At the r2SCAN meta-GGA level, rutile SnO2 [P42/mnm] shows a magnetic moment per atom of 0.0 Bohr magnetons per atom.

According to r2SCAN meta-GGA, CuAlSeS [Cc] has a calculated E_gap of 1.9 eV.

At the r²SCAN+DMFT at 600 K with a fixed double counting level, Fe5Ni4 [I4/mmm] shows a change in resistivity ρ on lowering the assumed scattering rate from Γ to Γ/10 of 4 % and a paramagnetic DMFT electronic thermal conductivity at 600 K of 17.1 W m⁻¹ K⁻¹.

According to TASK, KScSe2 [R-3m] has a TASK-calculated energy separation between the lowest direct gap and the fundamental gap of 0.47 eV.

Experiment gives CuV2O6 (P-1) an ordered moment of 0.7 μB (triclinic, for Cu, 0 K, powder neutron diffraction with NMR extrapolation). According to r²SCAN+U, copper metavanadate (CuV2O6) [P-1] (remark: the magnetic order is undecided) has a largest site-resolved magnetic moment of 0.71 Bohr magnetons, a magnetization of 0.11 T and a lowest energy among non-FM spin configurations, referenced to FM of 0.0 meV per magnetic atom.

At the B3LYP level, Al5O6(BO3) [Cmc21] shows a static dielectric constant κ of 7.

At the strained cells' stresses (r²SCAN) level, ordered CdSnSb0.5P1.5 [C2] shows a longitudinal elastic stiffness given to AMSET of 95 GPa.

In the lab, WB (I41/amd) shows a volume of 10.27 Å³/atom (diffraction). According to r2SCAN meta-GGA, α-tungsten monoboride [I41/amd] has a cell volume per atom of 10 Å^3/atom.

According to Meep, on r²SCAN with the gap of HSE06, M-type gadolinium tantalate [C2/c] has a wire-grid polarization extinction ratio (PER) at 365 nm of 0.0 dB and a WGP transmittance T at λ = 365 nm of 96 %.

According to r2SCAN meta-GGA, the (310) face of LaNi2In2 [C2/m] (spin polarisation off) has a work function Φ of 3.8 eV.

At the Boltzmann equation in r²SCAN+rVV10 level, ordered InSe0.75S0.25 [P63mc] shows a wave-like tunneling fraction of the lattice thermal conductivity at 300 K from the Boltzmann transport equation with r2SCAN of 0.56 %, a ratio of maximum to minimum directional lattice thermal conductivity at 300 K from the Boltzmann transport equation with the r2SCAN functional of 13.01, a smallest principal value of the lattice thermal conductivity tensor at 300 K from the Boltzmann transport equation with r²SCAN of 0.85 W m⁻¹ K⁻¹, an average frequency-normalised phonon linewidth at 300 K (Boltzmann transport, r2SCAN) of 0.81 % and a BTE-calculated mean phonon thermal conductivity κph at 300 K using the r²SCAN functional of 7.68 W m⁻¹ K⁻¹.

At the Boltzmann transport with scattering in proportion to the density of states (r²SCAN's bands fitted to HSE06's, with spin-orbit coupling) level, monoclinic silver orthovanadate (temperature: 900, bands: hse06, doping: 19) shows a thermoelectric power for 10¹⁹ electrons/cm³ at 900 K in the DOS scattering model of -474 μV/K and a p-type Seebeck coefficient S (10¹⁹ cm⁻³, 900 K, DOS-proportional scattering) of 492 μV/K.

According to r²SCAN+U, olivine-type lithium manganese arsenate has a calculated smallest direct band-gap energy Eg,dir of 2.83 eV.

According to r2SCAN meta-GGA, the (102) face of La3CoZn [P21/m] has a work function Φ of 2.6 eV.

At the r²SCANh level, zircon lutetium orthovanadate shows a magnetic moment per atom of 0.0 Bohr magnetons per atom.

According to r²SCAN+rVV10, the (11-2) face of AsSe2 [C2] has a surface energy per unit area of 0.4 J m⁻².

According to BEEF-vdW against the same mixture relaxed again, LiCaPd [Pnma] (compare: mixture) has a BEEF-vdW energy relative to the mixture of competing phases of -6 meV atom⁻¹.

According to r2SCAN meta-GGA, Sc2Co3Cu [R-3m] has a compression modulus of 129 GPa.

According to r²SCAN+rVV10, AgMgGaSe3 [C222] has a formation energy of -0.8 eV/atom.

Measurements on GeS2 (amorphous, glass) find an optical gap of 3.2 eV (approximate). At the HSE06 hybrid DFT level, germanium(IV) sulfide (GeS2) [Fd-3m] shows a calculated E_gap of 1.1 eV.

At the Boltzmann equation in r²SCAN level, AgTa3O8 [Ibam] shows a wave-like tunneling fraction of the lattice thermal conductivity at 300 K from the Boltzmann transport equation with r2SCAN of 24.56 %, a ratio of maximum to minimum directional lattice thermal conductivity at 300 K from the Boltzmann transport equation with the r2SCAN functional of 1.40, a smallest principal value of the lattice thermal conductivity tensor at 300 K from the Boltzmann transport equation with r²SCAN of 2.73 W m⁻¹ K⁻¹, an average frequency-normalised phonon linewidth at 300 K (Boltzmann transport, r2SCAN) of 3.27 %, a BTE-calculated mean phonon thermal conductivity κph at 300 K using the r²SCAN functional of 3.13 W m⁻¹ K⁻¹ and an average lattice thermal conductivity at 300 K for a grain size of 20 nm (r2SCAN) of 2.39 W m⁻¹ K⁻¹.

According to r2SCAN meta-GGA, the (015) face of VW2B4 [Immm] has a work function Φ of 4.7 eV.

According to the Boltzmann equation for a metal (r²SCAN, scaled by Ziman's formula, with PBEsol's spin-orbit correction), Y3Mg2Os [Cmmm] has a phonon-limited resistivity at 77 K from the Ziman formula (r2SCAN, including any spin-orbit correction) of 6.28 micro-ohm cm.

At the r2SCAN meta-GGA level, YPd2Al3 [P6/mmm] shows a compression modulus of 124 GPa.

Measurements on NaCrSe2 (R-3m) find a volume of 20.50 Å³/atom (300 K, diffraction). According to r2SCAN meta-GGA, NaCrSe2 [R-3m] has a cell volume per atom of 21 Å^3/atom.

At the HSE06 hybrid DFT level, AgGa(SO4)2 [C2/m] shows an ε∞ of 2.61, a lowest Γ-point optical vibrational wavenumber of 22 cm^-1 and a max. Gamma-point phonon frequency (incl. LO/TO splitting) of 1315 cm^-1.

Experimentally, CdTe (F-43m) has a density of 5.8 g/cm³ (zinc blende) and a cohesive energy of 2.06 eV per atom (heats of formation). At the r2SCAN meta-GGA level, zinc-blende cadmium telluride [F-43m] shows a theoretical density of 5.65 g/cc, an E_hull (compound itself excluded from the hull) of -333 meV atom⁻¹ and a cohesive energy (E_coh) of 2.24 eV/atom.

According to r2SCAN meta-GGA, the (10-1) face of CaY2Te4 [P2/m] has a surface energy per unit area of 0.4 J m⁻².

According to anisotropic Eliashberg theory in r²SCAN, Ti2AlB2 [P-6m2] (spin-orbit: if heavy) has a superconducting transition temperature from anisotropic Eliashberg theory in r2SCAN, including any correction for spin-orbit coupling of 0.0 K.

At the Boltzmann equation in the hybrid HSE06 level, Mg4VO5 [C2/m] (temperature: 300) (remark: without scattering by spins) shows a directionally averaged HSE06 κL at 300 K of 27.04 W m⁻¹ K⁻¹, a min. principal κL (300 K, BTE, HSE06) of 20.40 W m⁻¹ K⁻¹ and a HSE06 Boltzmann-transport lattice thermal conductivity anisotropy (highest/lowest direction) at 300 K of 1.64.

At the r2SCAN meta-GGA level, CaPt [Pm-3m] shows a magnetic moment per atom of 0.0 Bohr magnetons per atom.

Measurements on VN (Fm-3m) find an electron–phonon coupling constant of 0.54 (by McMillan's formula, Coulomb parameter 0.11). According to linear response in r²SCAN, WC-type vanadium mononitride has an electron-phonon coupling constant λ of 0.05.